Simulation summary

AuBrCsI2 [I4/mmm]; HSE06; calculated band gap 0.8 eV
LuGa24Al7N32 [P1]; r2SCANh; calculated band gap 3.6 eV
As2GeK2 [Ibam]; G0W0 with spin-orbit coupling; calculated band gap 2.0 eV
CaO4SiSr [Pnma]; r2SCAN; calculated band gap 4.6 eV
spinel MgGa2O4 [Fd-3m]; HSE06; calculated band gap 5.1 eV
Re3B [Cmcm]; r2SCAN; calculated band gap 0.0 eV [lab value: band gap 0 eV (a metal, no gap)]
Ga2Te3 [Cc]; vdW-DF3-opt2; calculated band gap 0.6 eV [lab value: Ga2Te3 (sphalerite type, F-43m): band gap 1.1 eV]
ordered BaHf0.5Ti0.5O3 [Fm-3m]; HSE06; calculated band gap 4.0 eV [lab value: BaHf0.5Ti0.5O3 (alloy, amorphous): optical gap 4.6 eV (film, direct allowed transition fit, spectroscopic ellipsometry)]
Cu3Mo2O9 [Pnma]; r2SCAN; calculated band gap 1.2 eV
Cl8LiNb3 [Cmce]; DD-r2SCANH with spin-orbit coupling; calculated band gap 1.9 eV
LaB3O6 [C2/c]; HSE06; calculated band gap 7.3 eV
monoclinic MoO6Y2; HSE06; calculated band gap 3.6 eV
Cs2Se4ZnZr [Fddd]; r2SCAN+rVV10; calculated band gap 2.9 eV
Ra3Er2O5Cl2 [I4/mmm]; r2SCAN (remark: 4f levels left out); calculated band gap 4.5 eV
Cu2SSe2Sn [Cc]; HSE06; calculated band gap 0.3 eV
EuNi2Sb2 [I4/mmm]; r2SCAN+rVV10; calculated band gap 0.0 eV
α-cristobalite SiO2 [P41212]; DD-r2SCANH; calculated band gap 10.5 eV [lab value: SiO2 (phase not stated): band gap 9.0 eV (indirect)]
Al24Ga7N32Ni [Cm]; HSE06; calculated band gap 2.8 eV
ordered Mg0.2Hg0.4Cd0.4Se [I-4m2]; G0W0 with spin-orbit coupling; calculated band gap 1.0 eV
C6F26IrO6RuSb4 [P1]; HSE06; calculated band gap 2.4 eV
CdLi2O4Ti [P4_122]; G0W0 with spin-orbit coupling; calculated band gap 4.7 eV
cubic Mo2O8Zr [P2_13]; HSE06; calculated band gap 4.8 eV
ordered PbZr0.2Ti0.8O3 [Cmm2]; HSE06; calculated band gap 3.2 eV
BaMgBiF [P4/nmm]; HSE06; calculated band gap 1.5 eV [lab value: band gap 0.9 eV (LaOAgS-type (1111) tetragonal, powder, diffuse reflectance)]